Simulation summary

When Rb2CaSe2O8 [R-3m] is calculated with PBEsol, the mean atomic volume is 15.5 Å^3/atom.

When tetragonal Mo4CrMn3 [P4/mmm] is calculated with PBEsol, the mean atomic volume is 13.0 Å^3/atom.

We ran PBEsol on FeSnPb [Ima2] (spins alternating (110) planes) and found that its mean atomic volume is 19.7 Å^3/atom.

We ran PBEsol on VReFe4 [F-43m] (-2% biaxial strain in the (001) plane) and found that its mean atomic volume is 11.1 Å^3/atom.

When cubic Cs2CuIrCl6 [Fm-3m] is calculated with r2SCAN, the mean atomic volume is 24.6 Å^3/atom.

We ran r2SCAN+rVV10 on CuAg2Sn4 [C2/m] and found that its mean atomic volume is 21.7 Å^3/atom.

We ran PBEsol+D3(BJ)-ATM on hexagonal VZnGa [P63/mmc] (under an applied pressure of 3 GPa) and found that its mean atomic volume is 13.1 Å^3/atom.

We ran SevenNet-l3i5 (machine-learned potential) on L12 MnPt3 [Pm-3m] and found that its mean atomic volume is 15.2 Å^3/atom. Experiment gives it a volume of 14.80 Å³/atom (diffraction).

When monoclinic CoRuBr6 [C2/m] is calculated with r2SCAN+rVV10, the mean atomic volume is 25.8 Å^3/atom.

When orthorhombic Ta4IrCu3 [Pmmm] is calculated with HSE06, the mean atomic volume is 15.1 Å^3/atom.

When tetragonal TiMoCo3Pt3 [P-4m2] (-1.5% (001) biaxial strain) is calculated with EAM (force field), the mean atomic volume is 13.7 Å^3/atom.

When SrCaAg2F8 [I422] is calculated with SevenNet-0 (machine-learned potential), the mean atomic volume is 15.2 Å^3/atom.

We ran r2SCAN on orthorhombic Ba4CuAgSi6 [Fmm2] and found that its mean atomic volume is 26.0 Å^3/atom.

We ran r2SCAN on rhombohedral SrVF6 [R-3m] and found that its mean atomic volume is 12.7 Å^3/atom.

When orthorhombic Nb2O5 [Pmma] (+1% (001) biaxial strain) is calculated with r2SCAN, the mean atomic volume is 12.7 Å^3/atom. As measured, unstrained Nb2O5 (C2/c) has a volume of 11.91 Å³/atom (diffraction).

We ran SOGGA11 on Fe6InSb [P4/mmm] and found that its mean atomic volume is 14.8 Å^3/atom.

We ran r2SCAN on trigonal In6Ag2Ga [P-3m1] and found that its mean atomic volume is 24.1 Å^3/atom.

We ran PET-OMat-S (machine-learned potential) on tetragonal NpOs2Si2 [I4/mmm] and found that its mean atomic volume is 16.8 Å^3/atom.

When monoclinic InGa3Te2Se2 [Cm] ([010] axis strained uniaxially by -1%) is calculated with r2SCAN+D3(BJ), the mean atomic volume is 28.6 Å^3/atom.

When rhombohedral Rh2CoCuAl4 [R-3m] is calculated with HSE06, the mean atomic volume is 12.7 Å^3/atom.

When Kr [Fm-3m] (at 3 GPa) is calculated with HSE06+D3, the mean atomic volume is 35.4 Å^3/atom.

We ran r2SCAN on Sr2FeCrSe6 [Fm-3m] and found that its mean atomic volume is 24.4 Å^3/atom.

We ran HSE06 on monoclinic ZnN6 [C2] (+2.4% (010) biaxial strain) and found that its mean atomic volume is 15.3 Å^3/atom.

We ran MACE-MPA-0 (machine-learned potential) on BaSr2CaMg4Co4Sn8 [I4/mmm] and found that its mean atomic volume is 24.8 Å^3/atom.